At the r2SCAN level, fluorite-type Ga<sub>2</sub>Pt shows an electronic density of states near the Fermi level (within about 0.2 eV) of 0.356 states/eV per atom, an average v<sub>F</sub> of 11.32 10⁵ m/s, a polycrystalline shear modulus in the Voigt-Reuss-Hill approximation of 31.48 GPa, a Hill-averaged Young's modulus of 87.66 GPa, an elastic stiffness constant C<sub>11</sub> of 157.3 GPa and an elastic stiffness constant C<sub>12</sub> of 125.2 GPa.
At the LDA level, Ga<sub>2</sub>Pb<sub>2</sub>Te<sub>5</sub> [P-3m1] (-2% (11-20) biaxial strain) shows an electronic density of states near the Fermi level (within about 0.2 eV) of 0.402 states/eV per atom.
At the rev-vdW-DF2 level, MoWTaN<sub>3</sub> [R3] shows an electronic density of states near the Fermi level (within about 0.2 eV) of 0.494 states/eV per atom.
According to vdW-DF-cx, FeNi [P2/m] has an electronic density of states near the Fermi level (within about 0.2 eV) of 0.822 states/eV per atom, a spin polarization around the Fermi energy of -58.63 % and a largest atomic spin magnetic moment of 2.662 μ_B. In the lab, Fe0.5Ni0.5 (alloy, Fm-3m) shows an ordered moment of 2.54 μB (single crystal, for Fe, 300 K, disordered, neutron scattering).
At the r²SCAN+SOC level, MoReS3Se [P3m1] (+1.5% biaxial strain in the (0001) plane) shows an electronic density of states near the Fermi level (within about 0.2 eV) of 0.465 states/eV per atom.
According to PBEsol, AuNi<sub>2</sub>Ti [Fm-3m] has an electronic density of states near the Fermi level (within about 0.2 eV) of 1.022 states/eV per atom and an average v<sub>F</sub> of 3.097 10⁵ m/s.
At the PBEsol level, a nanosheet of Ge<sub>2</sub>PbC<sub>3</sub> shows an electronic density of states near the Fermi level (within about 0.2 eV) of 0.172 states/eV per atom.
At the PBEsol level, AlBaSi [P-6m2] shows an electronic density of states near the Fermi level (within about 0.2 eV) of 0.569 states/eV per atom and an average v<sub>F</sub> of 4.271 10⁵ m/s.
According to r2SCAN, antiperovskite MgCNi<sub>3</sub> (at 6 GPa) has an electronic density of states near the Fermi level (within about 0.2 eV) of 0.828 states/eV per atom.
At the PBEsol level, PdIrSi<sub>2</sub> [Pmc2<sub>1</sub>] shows an electronic density of states near the Fermi level (within about 0.2 eV) of 0.203 states/eV per atom.
At the LDA level, SbBN<sub>2</sub> [Pmmn] shows an electronic density of states near the Fermi level (within about 0.2 eV) of 0.258 states/eV per atom.
At the PW91 level, CoIr<sub>2</sub>Ru<sub>3</sub> [P-3m1] (uniaxial strain ∥ [0001]: -0.75%) shows an electronic density of states near the Fermi level (within about 0.2 eV) of 1.061 states/eV per atom, a spin polarization around the Fermi energy of -8.57 % and a largest atomic spin magnetic moment of 1.291 μ_B.
According to PBEsol, Al<sub>2</sub>IrRh [P4/mmm] has an electronic density of states near the Fermi level (within about 0.2 eV) of 0.275 states/eV per atom and an average v<sub>F</sub> of 4.506 10⁵ m/s.
At the PBEsol level, face-centered cubic Au shows an electronic density of states near the Fermi level (within about 0.2 eV) of 0.284 states/eV per atom, an average v<sub>F</sub> of 13.36 10⁵ m/s, a polycrystalline shear modulus in the Voigt-Reuss-Hill approximation of 23.99 GPa, a Hill-averaged Young's modulus of 68.82 GPa, an elastic stiffness constant C<sub>11</sub> of 193.4 GPa and an elastic stiffness constant C<sub>12</sub> of 166.6 GPa. In experiments on Au (Fm-3m), the shear modulus is 28 GPa (fcc, polycrystal), the Young's modulus is 80 GPa (fcc, 293 K), the C11 is 186 GPa (single crystal, 298 K, adiabatic) and the C12 is 157 GPa (fcc).
At the r²SCAN+D3(BJ) level, PdPtTe<sub>2</sub>S<sub>2</sub> [Pm] (+1.6% (001) biaxial strain) shows an electronic density of states near the Fermi level (within about 0.2 eV) of 0.324 states/eV per atom, a ΔE vs. the undeformed cell of 10.50 meV per atom and an average of the two in-plane principal stresses (tension taken as positive) of 1.613 GPa.
According to r2SCAN, Nb3W2Mo2 [Fmm2] (+0.75% biaxial strain in the (001) plane) has an electronic density of states near the Fermi level (within about 0.2 eV) of 0.653 states/eV per atom, a ΔE vs. the undeformed cell of 1.590 meV per atom and an average of the two in-plane principal stresses (tension taken as positive) of 2.250 GPa.
According to r²SCAN+rVV10, body-centered cubic Nb has an electronic density of states near the Fermi level (within about 0.2 eV) of 1.457 states/eV per atom and an average v<sub>F</sub> of 5.809 10⁵ m/s.
At the PBEsol level, Ti<sub>5</sub>C<sub>2</sub>N<sub>3</sub> [R-3m] shows an electronic density of states near the Fermi level (within about 0.2 eV) of 0.285 states/eV per atom.
According to LDA, NbCo2Al [P4/mmm] has an electronic density of states near the Fermi level (within about 0.2 eV) of 1.086 states/eV per atom, an average v<sub>F</sub> of 2.616 10⁵ m/s and a largest atomic spin magnetic moment of 0.000 μ_B. As measured, NbCo2Al (Fm-3m) has an ordered moment of 0.67 μB (for Co).
According to PBEsol, TaTiBa<sub>2</sub>O<sub>6</sub> [P4/mmm] (-1% (001) biaxial strain) has an electronic density of states near the Fermi level (within about 0.2 eV) of 0.210 states/eV per atom, a ΔE vs. the undeformed cell of 3.634 meV per atom and an average of the two in-plane principal stresses (tension taken as positive) of -4.163 GPa.
At the rev-vdW-DF2 level, BiSbTe3 [R3m] (at 4 GPa) (remark: doubtful: the k-mesh, or the interpolation on it, may be too coarse) shows an electronic density of states near the Fermi level (within about 0.2 eV) of 0.450 states/eV per atom.
At the r2SCAN level, α-MoB2 [P6/mmm] (+0.75% shear strain between [0001] and [11-20]) shows an electronic density of states near the Fermi level (within about 0.2 eV) of 0.478 states/eV per atom, an average v<sub>F</sub> of 6.656 10⁵ m/s, a ΔE vs. the undeformed cell of 0.232 meV per atom and a shear stress of 1.154 GPa.
According to r2SCAN, CuNiRu [P3m1] (in the unit cell of CoNiCu) has an electronic density of states near the Fermi level (within about 0.2 eV) of 0.939 states/eV per atom.
According to PBEsol, Bi2TiAlO6 [P4/mmm] has an electronic density of states near the Fermi level (within about 0.2 eV) of 0.316 states/eV per atom.
According to r2SCAN, InSbSe<sub>3</sub> [C2/m] has an electronic density of states near the Fermi level (within about 0.2 eV) of 0.167 states/eV per atom.
At the r2SCAN level, Zr<sub>2</sub>Hf<sub>3</sub>N<sub>5</sub> [C2/m] (uniaxial strain ∥ [100]: -1%) shows an electronic density of states near the Fermi level (within about 0.2 eV) of 0.311 states/eV per atom, a ΔE vs. the undeformed cell of 1.186 meV per atom and an axial stress under uniaxial loading (tensile positive) of -3.296 GPa.
At the PBE level, NiCo<sub>3</sub>GeSi<sub>3</sub> [R3] (-1% (0001) biaxial strain) shows an electronic density of states near the Fermi level (within about 0.2 eV) of 0.399 states/eV per atom.
At the PBE level, B2 ZnAu [Pm-3m] shows an electronic density of states near the Fermi level (within about 0.2 eV) of 0.233 states/eV per atom and an average v<sub>F</sub> of 15.26 10⁵ m/s.
According to LDA, W<sub>3</sub>V<sub>2</sub>Ta [Cmmm] has an electronic density of states near the Fermi level (within about 0.2 eV) of 0.763 states/eV per atom.
According to PBE, HfCl3 [P63/mcm] (remark: doubtful) has an electronic density of states near the Fermi level (within about 0.2 eV) of 0.370 states/eV per atom.
At the PBE level, WMoCo6 [P-6m2] (+1.5% uniaxial strain along [11-20]) shows an electronic density of states near the Fermi level (within about 0.2 eV) of 0.708 states/eV per atom, a spin polarization around the Fermi energy of -18.26 %, a largest atomic spin magnetic moment of 0.393 μ_B, a ΔE vs. the undeformed cell of 2.827 meV per atom and an axial stress under uniaxial loading (tensile positive) of 5.329 GPa.
According to LDA, ZrHfSe<sub>2</sub>Te<sub>2</sub> [Pm] (uniaxial strain ∥ [001]: -2.4%) has an electronic density of states near the Fermi level (within about 0.2 eV) of 0.235 states/eV per atom, a ΔE vs. the undeformed cell of 4.725 meV per atom and an axial stress under uniaxial loading (tensile positive) of -2.241 GPa.